{"compound": "Ga₄AlP₅", "space_group": "#119", "system": "at 6 gigapascals", "method": "r2SCAN", "lattice parameter along the a axis [Å]": 3.784, "lattice constant c [Å]": 26.71, "density ρ [g cm⁻³]": 4.002, "avg. NN distance r_NN [Å]": 2.315, "minimum distance from P to its nearest neighbors [Å]": 2.314, "d_max from P to its first coordination shell [Å]": 2.319}
{"compound": "VCrAs₂", "space_group": "#26", "method": "r2SCAN", "lattice parameter along the a axis [Å]": 3.306, "lattice constant b [Å]": 6.152, "lattice constant c [Å]": 5.710, "density ρ [g cm⁻³]": 7.227, "avg. NN distance r_NN [Å]": 2.396}
{"compound": "Sb2O5", "space_group": "C2/c", "method": "r2SCAN", "lattice parameter along the a axis [Å]": 12.69, "lattice constant b [Å]": 4.802, "lattice constant c [Å]": 5.451, "density ρ [g cm⁻³]": 6.662, "avg. NN distance r_NN [Å]": 1.946, "lattice parameter β (conventional cell) [°]": 103.8, "lab value": "a = 12.65, b = 4.78, c = 5.42 Å (powder, X-ray diffraction, on the paper's own axes), density 6.7 g/cm³"}
{"compound": "ScBiS₃", "space_group": "#161", "method": "HSE06", "lattice parameter along the a axis [Å]": 6.827, "lattice constant c [Å]": 17.82, "density ρ [g cm⁻³]": 4.851, "avg. NN distance r_NN [Å]": 2.593, "minimum distance from Bi to its nearest neighbors [Å]": 2.739, "d_max from Bi to its first coordination shell [Å]": 2.880}
{"compound": "Mg₄Zn₃O₇", "space_group": "#166", "system": "biaxially strained by -3% in the (0001) plane", "method": "r2SCAN", "lattice parameter along the a axis [Å]": 2.904, "lattice constant c [Å]": 52.11, "density ρ [g cm⁻³]": 5.308, "avg. NN distance r_NN [Å]": 2.075, "minimum distance from Zn to its nearest neighbors [Å]": 2.107, "d_max from Zn to its first coordination shell [Å]": 2.114}
{"compound": "BaSrPCl", "space_group": "#160", "method": "r2SCAN", "lattice parameter along the a axis [Å]": 4.539, "lattice constant c [Å]": 22.04, "density ρ [g cm⁻³]": 3.692, "avg. NN distance r_NN [Å]": 3.116}
{"compound": "GeIn₂Te₄", "space_group": "#82", "method": "HSE06", "lattice parameter along the a axis [Å]": 6.510, "lattice constant c [Å]": 12.41, "density ρ [g cm⁻³]": 5.131, "avg. NN distance r_NN [Å]": 2.829}
{"compound": "Zr₂PtNiSi₄", "space_group": "#36", "system": "biaxially strained by +0.75% in the (001) plane", "method": "r2SCAN", "lattice parameter along the a axis [Å]": 6.096, "lattice constant b [Å]": 13.88, "lattice constant c [Å]": 6.016, "density ρ [g cm⁻³]": 7.158, "avg. NN distance r_NN [Å]": 2.486, "minimum distance from Si to its nearest neighbors [Å]": 2.378}
{"compound": "Ti₄IrNi₃", "space_group": "#166", "method": "r2SCAN", "lattice parameter along the a axis [Å]": 4.261, "lattice constant c [Å]": 20.97, "density ρ [g cm⁻³]": 8.456, "avg. NN distance r_NN [Å]": 2.558}
{"compound": "RhNi3Cu4", "space_group": "I4/mmm", "system": "at 10 GPa", "method": "r2SCAN", "lattice parameter along the a axis [Å]": 3.507, "lattice constant c [Å]": 14.20, "density ρ [g cm⁻³]": 10.14, "avg. NN distance r_NN [Å]": 2.455, "minimum distance from Cu to its nearest neighbors [Å]": 2.446, "d_max from Cu to its first coordination shell [Å]": 2.542}
{"compound": "Zr₂ScN", "space_group": "#194", "method": "PBEsol", "lattice parameter along the a axis [Å]": 3.244, "lattice constant c [Å]": 15.68, "density ρ [g cm⁻³]": 5.610, "avg. NN distance r_NN [Å]": 2.506}
{"compound": "InSb", "space_group": "P42/mnm", "method": "r2SCAN", "lattice parameter along the a axis [Å]": 8.004, "lattice constant c [Å]": 4.646, "density ρ [g cm⁻³]": 5.279, "avg. NN distance r_NN [Å]": 2.825, "lab value": "InSb (zinc blende, F-43m): density 5.789 g/cm³"}